## Ni3C [#167]
HSE06 results
calculated bandgap: 0.00 eV

## ZnMn3Te4 [R3m]
HSE06 results
remark: not the ground state
calculated bandgap: 1.55 eV

## inverse spinel Zn2SnO4 [#74]
HSE06 results
calculated bandgap: 2.80 eV

## Cd8S6TeSe [#6], on the lattice of Hg8S6TeSe
r2SCAN results
calculated bandgap: 1.31 eV

## BBr3 [#176], at 4 GPa
DD-PBE0 results
calculated bandgap: 5.47 eV

## Rb2LiOCl [#123]
rSCAN results
calculated bandgap: 2.36 eV

## Y3Sc2GaN6 [P4/mmm]
HSE12 results
calculated bandgap: 1.52 eV

## AlBr2I [#63]
r2SCAN results
calculated bandgap: 1.34 eV

## Ti2VB6 [P6/mmm]
PBEsol results
calculated bandgap: 0.00 eV

## K2ZnTe2 [#72]
HSE06 results
calculated bandgap: 2.92 eV
expt.: band gap = 3.0 eV (powder, optical)

## LiScSe2 [#166]
B3PW91 results
calculated bandgap: 2.41 eV

## KNaTl2I4 [#10]
revM11 results
calculated bandgap: 7.68 eV

## CaAg2Se2 [#164]
PBEsol+D3(BJ) results
calculated bandgap: 0.72 eV

## Ga7As4Sb3 [#160]
HSE06 results
calculated bandgap: 0.17 eV

## 1T-HfS2 [#164]
HSE12s results
calculated bandgap: 1.88 eV
expt.: band gap = 2.0 eV (indirect)

## LaNiAl4Ge2 [#166], -2% biaxial strain in the (0001) plane
r2SCAN results
calculated bandgap: 0.00 eV